{"formula": "CuPt-ordered Ga0.5Al0.5As", "sg": "No. 160", "xc": "GFN1-xTB (tight binding)", "mean atomic volume [Å^3/atom]": 22.8}
{"formula": "NbReS2Se2", "sg": "No. 187", "xc": "r2SCAN+D3(BJ)", "computed Eg [eV]": 0.00}
{"formula": "ordered Ge0.5Si0.5CrS3", "sg": "No. 146", "xc": "revPBE", "remark": "not the ground state", "magnetization M [μB per atom]": 0.60}
{"formula": "Co11GeSi4", "sg": "No. 221", "xc": "DFT-PBE", "mean atomic volume [Å^3/atom]": 11.0}
{"formula": "NdAlGe", "sg": "No. 109", "xc": "DFT (LDA)", "mean atomic volume [Å^3/atom]": 21.1}
{"formula": "VO", "sg": "No. 221", "xc": "MACE-MPA-0 (machine-learned potential)", "polycrystalline shear modulus in the Voigt-Reuss-Hill approximation [GPa]": 55.91, "Young's modulus E in the Hill approximation [GPa]": 147.9, "second-order elastic constant C11 [GPa]": 188.5, "second-order elastic constant C12 [GPa]": 113.9, "second-order elastic constant C44 [GPa]": 73.33, "ν_VRH": 0.322}
{"formula": "In5Bi3", "sg": "I4/mcm", "xc": "rSCAN", "DOS near EF (about ±0.4 eV) [states/eV per atom]": 0.478}
{"formula": "RuIn3", "sg": "No. 136", "case": "+3.6% biaxial strain in the (001) plane", "xc": "DFT-r2SCAN", "lattice constant a [Å]": 7.283, "cell parameter along the c axis [Å]": 7.009, "mass per unit volume [g cm⁻³]": 7.960, "mean nearest-neighbour (NN) spacing [Å]": 2.709, "minimum distance from Ru to its nearest neighbors [Å]": 2.696, "distance from ruthenium to the furthest atom in its first coordination sphere [Å]": 3.225, "experimental value": "unstrained RuIn3 (P42/mnm): a = 7.003, c = 7.247 Å (diffraction)"}
{"formula": "V4Ag5", "sg": "No. 139", "case": "on the lattice of V4Zn5", "xc": "LDA (VWN)", "computed Eg [eV]": 0.00}
{"formula": "K2TaBiO6", "sg": "No. 225", "xc": "MACE-MPA-0 (machine-learned potential)", "mean atomic volume [Å^3/atom]": 14.3}
{"formula": "β-Lu2Si2O7", "xc": "DFT-PBEsol", "polycrystalline shear modulus in the Voigt-Reuss-Hill approximation [GPa]": 66.04, "Young's modulus E in the Hill approximation [GPa]": 173.3, "ν_VRH": 0.312, "longitudinal wave speed cL in a polycrystal [km/s]": 6.221, "transverse elastic wave velocity in the polycrystal [km/s]": 3.249, "experimental value": "Young's modulus = 198 GPa (beta (type C), ceramic, 300 K, nanoindentation)"}
{"formula": "Ga5Al3N8", "sg": "Cm", "case": "+0.75% uniaxial strain along [001]", "xc": "GLLB-SC", "hole eff. mass (directional harmonic avg.) [m_0]": 0.608}
{"formula": "SiGe3", "sg": "P-6m2", "case": "-1% uniaxial strain along [1-100]", "xc": "B3PW91", "computed smallest direct gap [eV]": 1.379}
{"formula": "Dy3Fe6Si2", "sg": "No. 229", "xc": "DFT-PBE", "enthalpy of formation [eV per atom]": -0.34}
{"formula": "CdAl2Se2Te2", "sg": "No. 5", "case": "+3% biaxial strain in the (001) plane, other dimensions held", "xc": "PW91", "remark": "doubtful", "hole eff. mass (directional harmonic avg.) [m_0]": 0.376}
{"formula": "AlVC2", "sg": "No. 156", "xc": "PET-OMat-S (machine-learned potential)", "mean atomic volume [Å^3/atom]": 10.7}